Computed values

Calculations on tetragonal Ba-Zn compound Ba2Zn (#139) with isotropic Eliashberg theory in r²SCAN yield a superconducting temperature by isotropic Eliashberg theory in r2SCAN, with any correction for spin-orbit coupling of 0.6 K.

With r²SCAN+DMFT at 600 K with a fixed double counting, paramagnetic, with an assumed rate for phonons, we obtain for tetragonal Re-Ni compound Re7Ni9 (#139) (remark: with mostly assumed scattering) a resistivity at 600 K by DMFT of 31 μΩ cm and a Seebeck coefficient at 600 K by DMFT of -8.9 μV/K.

With HSE06, we obtain for trigonal rubidium scandium niobium oxide (Rb3ScNb2O8) (#164) a theoretical band gap of 5.61 eV.

With the Boltzmann equation for a metal (r²SCAN, scaled by Ziman's formula, with PBEsol's spin-orbit correction), we obtain for Y3ThBi4 (Cmmm) a phonon-limited resistivity at 77 K by Ziman's formula in r2SCAN, with any correction for spin-orbit coupling of 5.10 μΩ cm.

With r²SCAN+DMFT at 600 K with a fixed double counting, we obtain for orthorhombic Mn-Fe-Ga compound Mn3Fe3Ga2 (#47) a daylight transmittance of a metal's 10 nm film by DMFT of 23 %, a paramagnet's gap in DMFT's optics of 0.0 eV, a weight of the conductivity under 0.5 eV by DMFT, as a share of the bands' of 49 %, an absorption coefficient at 5000 nm by DMFT of 26.0 per μm, a reflectance at 5000 nm by DMFT of 82 % and a solar absorptance of a flat surface by DMFT of 39 %.

Calculations on monoclinic Bi2O11Te4 (#15) with HSE06 yield a theoretical least direct gap of 4.30 eV, a theoretical band gap with spin-orbit coupling of 3.68 eV, a density of 6.67 g/cm³ and an energy above competing phases of 0 meV/atom. Experimentally, Bi2O11Te4 (chekhovichite, P21) has a density of 6.88 g/cm³ (measured specific gravity).

Calculations on Ag2GaAlS4 (I-4) with strained cells' levels (r²SCAN, without spin-orbit coupling) yield an electrons' deformation potential of 5.5 eV.

With r²SCAN+rVV10, we obtain for trigonal BaO6Sb2 (#162) a volume of 15.6 Å³/atom. Experimentally, it has a volume of 15.59 Å³/atom (294 K, diffraction).

With r2SCAN, we obtain for hexagonal praseodymium ruthenium boride (PrRu3B2) (#191) a density of 9.54 g/cm³, an energy above competing phases of 52 meV/atom and a states at Fermi level of 0.61 per eV per atom.

Calculations on MnCo3Ge2 (P-3m1) with r2SCAN yield a density of 8.90 g/cm³, an energy above competing phases of 52 meV/atom, a cohesive energy of 4.34 eV/atom and a states at Fermi level of 0.32 per eV per atom.

Calculations on Sb2Te3 (R-3m) (temperature: 300) with HSE06+D3 yield a lattice thermal conductivity along c at 300 K by the Boltzmann equation in HSE06 of 1.34 W/(m K). As measured, it has a thermal conductivity of 1 W/(m K) (along c, bulk, approximate).

Calculations on trigonal Sr-Mg-Bi compound SrMg5Bi4 (#164) with r²SCAN+rVV10 yield a net magnetic moment of 0.00 μB/atom.